{"compound": "PtPdSi2", "space_group": "Pmc21", "system": "+1.2% biaxial strain in the (010) plane", "method": "SevenNet-0 (machine-learned potential)", "average volume per atom [A^3/atom]": 15}
{"compound": "Al6P2AsSb3", "space_group": "Pmm2, #25", "method": "PBEsol", "B_0 [GPa]": 66}
{"compound": "In5Ga3", "space_group": "C2/m, #12", "method": "PBEsol", "a-axis length [Å]": 10.58, "b-axis length [Å]": 6.623, "cell parameter along the c axis [Å]": 6.339, "mass per unit volume [g/cm3]": 7.104, "average nearest-neighbor distance ⟨d_NN⟩ [Å]": 3.120, "β angle of the conventional unit cell [°]": 124.5}
{"compound": "B1 strontium telluride", "method": "MACE-MPA-0 (machine-learned potential)", "remark": "without LO-TO splitting", "highest-frequency Γ mode without LO–TO splitting [cm⁻¹]": 110}
{"compound": "8H-zinc(II) sulfide", "space_group": "P6_3mc, #186", "method": "LDA", "calculated energy band gap [eV]": 2.4, "measured": "band gap = 3.83 eV (8H)"}
{"compound": "Sc2GaN3", "space_group": "Immm, #71", "method": "r2SCAN", "remark": "doubtful: it includes the strain energy of another functional's geometry", "ΔH_f [eV atom⁻¹]": -1.5}
{"compound": "Zn3Pb5O8", "space_group": "P4mm", "method": "MACE-MPA-0+D3(BJ) (machine-learned potential)", "lowest ω_opt(Γ) (< 0 if imaginary) [cm⁻¹]": -134.9}
{"compound": "NiAuSn8", "space_group": "C222, #21", "system": "uniaxial strain ∥ [010]: -1.5%", "method": "MACE-MPA-0 (machine-learned potential)", "average volume per atom [A^3/atom]": 25}
{"compound": "Mg3Li2Au", "space_group": "P-3m1, #164", "system": "(10-10) in-plane biaxial strain of +1.5%", "method": "RPBE", "average volume per atom [A^3/atom]": 19}
{"compound": "titania-II", "system": "uniaxial [001] strain of +1.6%, laterally clamped", "method": "PW91", "calculated energy band gap [eV]": 2.5, "measured": "TiO2 (Pbcn): optical gap = 3.18 eV (nanostructure, roughly, taken as an indirect gap, at an unstated temperature, by EELS and diffuse reflectance, on a nanocrystalline powder)"}
{"compound": "KW3O9", "space_group": "P6mm", "system": "+0.8% uniaxial strain along [0001]", "method": "PBE", "near-Fermi-level density of states (DOS, window half-width ≈ 0.4 eV) [states/eV per atom]": 0.130, "strain energy [meV per atom]": 1.354, "applied uniaxial stress (σ > 0 for tension) [GPa]": 4.073}
{"compound": "Cs2Sr2BrCl5", "space_group": "I4/mmm", "method": "SevenNet-0 (machine-learned potential)", "ΔH_f [eV atom⁻¹]": -2.3}
{"compound": "Fe2CoNi", "space_group": "Pmma", "system": "+3% biaxial strain in the (010) plane", "method": "SevenNet-l3i5 (machine-learned potential)", "strain energy [meV per atom]": 8.121, "mean biaxial stress (tension positive) [GPa]": 2.671}
{"compound": "cubic sodium selenoantimonate", "space_group": "I-43m, #217", "system": "+2.4% (001) biaxial strain, out-of-plane dimension fixed", "method": "PBEsol", "strain energy [meV per atom]": 4.750, "mean biaxial stress (tension positive) [GPa]": 1.044}
{"compound": "rock-salt CdS", "space_group": "Fm-3m", "system": "+3% biaxial strain in the (001) plane", "method": "PBEsol", "strain energy [meV per atom]": 14.42, "mean biaxial stress (tension positive) [GPa]": 3.835}
{"compound": "NiAs-type PtSb", "space_group": "P63/mmc", "system": "-1% biaxial strain in the (0001) plane", "method": "r2SCAN", "a-axis length [Å]": 4.134, "cell parameter along the c axis [Å]": 5.588, "mass per unit volume [g/cm3]": 12.72, "average nearest-neighbor distance ⟨d_NN⟩ [Å]": 2.765, "shortest Sb–X distance (X in the first shell) [Å]": 2.765, "maximum distance from Sb to its first-shell neighbors [Å]": 2.765, "measured": "unstrained PtSb (NiAs type, P63/mmc): a = 4.13, c = 5.483 Å"}
{"compound": "IrPd3GeSi3", "space_group": "R3", "system": "at 4.5 GPa", "method": "PBEsol", "a-axis length [Å]": 6.762, "cell parameter along the c axis [Å]": 8.322, "mass per unit volume [g/cm3]": 10.10, "average nearest-neighbor distance ⟨d_NN⟩ [Å]": 2.507, "average distance from the Pd site to its 13 nearest neighbors [Å]": 2.751}
{"compound": "PbSnCl4", "system": "two-dimensional (2D) nanosheet, uniaxial strain of +4% parallel to the shortest primitive vector", "method": "PBEsol", "strain energy [meV per atom]": 3.210, "uniaxial stress as force per unit width (positive for tension) [N/m]": 0.630}
{"compound": "GaAl", "space_group": "R-3m", "method": "PBEsol", "ΔH_f [eV atom⁻¹]": 0.0}
{"compound": "Rb3Y2P3", "space_group": "R-3m, #166", "method": "revPBE", "average volume per atom [A^3/atom]": 44}
{"compound": "Ga2AlN3", "space_group": "Cm, #8", "system": "(100) in-plane biaxial strain of -1.5%", "method": "PBE", "average volume per atom [A^3/atom]": 11}
{"compound": "rock salt holmium mononitride", "method": "PBE", "remark": "doubtful", "near-Fermi-level density of states (DOS, window half-width ≈ 0.2 eV) [states/eV per atom]": 6.676, "degree of spin polarisation around E_F [%]": -99.50}
{"compound": "GeSiO4", "space_group": "P2_1, #4", "method": "PBE+D3", "calculated energy band gap [eV]": 4.0}
{"compound": "CdHfBr6", "space_group": "R3", "method": "PET-OMAD-S+D3(BJ) (machine-learned potential)", "VRH shear modulus G [GPa]": 9.81, "VRH Young's modulus [GPa]": 24.55, "stiffness matrix element C11 [GPa]": 33.80, "stiffness matrix element C12 [GPa]": 12.21, "stiffness matrix element C13 [GPa]": 6.61, "stiffness matrix element C33 [GPa]": 30.29}
{"compound": "YNbPtZn", "space_group": "Pm, #6", "system": "(001) in-plane biaxial strain of -1%", "method": "PBE", "a-axis length [Å]": 3.377, "b-axis length [Å]": 4.413, "cell parameter along the c axis [Å]": 5.320, "mass per unit volume [g/cm3]": 9.480, "average nearest-neighbor distance ⟨d_NN⟩ [Å]": 2.703, "shortest Nb–X distance (X in the first shell) [Å]": 2.634}
{"compound": "Ge2As2STe4", "space_group": "R3m, #160", "method": "vdW-DF-C09", "CBM effective mass [m_0]": 0.17}
{"compound": "CdMgSe2", "space_group": "P3m1, #156", "method": "HSE06", "calculated energy band gap [eV]": 2.4}
{"compound": "zinc blende ZnO", "system": "(111) in-plane biaxial strain of +1.5%", "method": "HSE06", "calculated lowest direct band-gap energy E_dir [eV]": 2.149, "measured": "unstrained ZnO (zinc blende, F-43m): band gap = 3.27 eV"}
{"compound": "WSSe", "space_group": "P-3m1, #164", "method": "LDA", "VRH shear modulus G [GPa]": 52.09, "VRH Young's modulus [GPa]": 124.6, "stiffness matrix element C11 [GPa]": 236.5, "stiffness matrix element C12 [GPa]": 50.24, "stiffness matrix element C13 [GPa]": 16.26}
{"compound": "In2AsSb", "space_group": "P-4m2, #115", "method": "PBE", "average volume per atom [A^3/atom]": 33}
{"compound": "In3GaSb2P2", "space_group": "Cmm2, #35", "system": "4 GPa", "method": "r2SCAN", "remark": "without LO-TO splitting", "highest-frequency Γ mode without LO–TO splitting [cm⁻¹]": 325}
{"compound": "TiCu", "space_group": "P-6m2", "method": "PBE", "near-Fermi-level density of states (DOS, window half-width ≈ 0.2 eV) [states/eV per atom]": 1.067, "mean Fermi velocity ⟨v_F⟩ [10⁵ m/s]": 2.940}